Simulation summary

As measured, LiHS (Pmc21) has a = 6.149, b = 3.938, c = 7.834 Å (diffraction, on the paper's own axes). With DFT (r2SCAN), we obtain for LiHS (Pmc21) an a of 6.089 Å, a unit-cell edge length b of 3.919 Å and a length of lattice vector c of 7.835 Å.

Calculations on Hg₃MgS₃O (P3m1) with MACE-MPA-0 (machine-learned potential) yield a Debye temperature from elastic constants of 164.0 K.

Calculations on a neutral Na vacancy in NaCuSe (P4/nmm) (24-atom cell, from the pure elements) with DFT (PBE) (remark: doubtful: it includes the strain energy of another functional's geometry) yield an E_form of 1.19 eV.

Calculations on lanthanum platinum gold silicide (La₂Pt₃AuSi₄) (Amm2) with DFT (PBE) (remark: doubtful: it includes the strain energy of another functional's geometry) yield an E_form of -0.94 eV per atom.

With rev-vdW-DF2, we obtain for MoAl₅ intermetallic (P6₃22) a density of electronic states g(E) within roughly 0.4 eV on either side of the Fermi level of 0.198 states/eV per atom.

Experimentally, GaAlO3 (alloy, R-3c) has a band gap of 6.45 eV (film, XPS energy-loss onset). Calculations on a (0001) slab of gallium aluminum oxide (GaAlO₃) (R3̄) (13.3 Å thin film) with HSE06@PBE yield a computed Eg (direct) of 5.566 eV.

In experiments on Pd2Si (P-62m), the formation enthalpy is -240.2 kJ/mol. With DFT (PBEsol), we obtain for palladosilicide (palladium silicide) an E_form of -0.76 eV per atom.

With DFT (r2SCAN), we obtain for Cl(S) (site 1 of 2) in Cd₃SSe₂ (Cm) (1 out of 6) an a of 15.90 Å, a unit-cell edge length b of 4.309 Å, a length of lattice vector c of 10.24 Å, a doped-site bond distance d_avg, averaged over the 4 nearest neighbours of 2.815 Å and a per-atom volume change ΔV/V0 of 1.915 %.

Calculations on Mo2S3Se (P3m1) with PBE+D3(BJ) yield an a of 3.179 Å and a length of lattice vector c of 12.22 Å.

Calculations on BaSeS (Cc) with PET-OMat-S (machine-learned potential) yield a volume per atom of 32.6 Å³/atom.

Calculations on a free-standing 2D crystal of MoWSe₃Te (C2/m) (1 ML) with DFT (r2SCAN) (remark: doubtful: it includes the strain energy of another functional's geometry) yield an E_form of -0.53 eV per atom.

Calculations on the (11-20) surface of Ag2ClBr (R-3m) (3.9 Å film) with PBE+D3(BJ) yield a CBM depth below vacuum of 4.19 eV.